{"compound": "PuRb₂Cl₆", "space_group": "#164", "system": "(10-10) surface plane, d_slab = 6.3 Å", "method": "HLE16", "conduction band minimum below the vacuum level [eV]": 7.2}
{"compound": "ZnCdMgSe₃", "space_group": "#186", "system": "(10-10) surface plane, d_slab = 10.8 Å", "method": "r2SCAN+D3(BJ)", "conduction band minimum below the vacuum level [eV]": 3.8}
{"compound": "TlAgO₂", "space_group": "#166", "system": "(11-20) surface plane, d_slab = 5.1 Å", "method": "r2SCAN meta-GGA", "conduction band minimum below the vacuum level [eV]": 4.8}
{"compound": "Sc2Ga3AlN6", "space_group": "Cmmm", "system": "(010) surface, 12.8 Å film", "method": "DFT (PBEsol)", "conduction band minimum below the vacuum level [eV]": 3.4}
{"compound": "YbCsS₂", "space_group": "#166", "system": "(11-20) surface plane, d_slab = 4.0 Å", "method": "HSE12s", "remark": "4f levels left out", "conduction band minimum below the vacuum level [eV]": 1.8}
{"compound": "SnSe", "space_group": "#87", "system": "(100) surface plane, d_slab = 11.4 Å", "method": "DFT (PBEsol)", "conduction band minimum below the vacuum level [eV]": 4.0, "expt.": "SnSe (orthorhombic (GeS-type, Pnma)): electron affinity 4.03 eV ((100) face, photoemission plus optical absorption)"}
{"compound": "Sn₅S₆", "space_group": "#12", "system": "(010) surface plane, d_slab = 11.2 Å", "method": "r2SCAN meta-GGA", "conduction band minimum below the vacuum level [eV]": 4.3}
{"compound": "MnNaRb₂O₄", "space_group": "#11", "system": "(010) surface plane, d_slab = 8.9 Å", "method": "HSEsol", "conduction band minimum below the vacuum level [eV]": 2.2}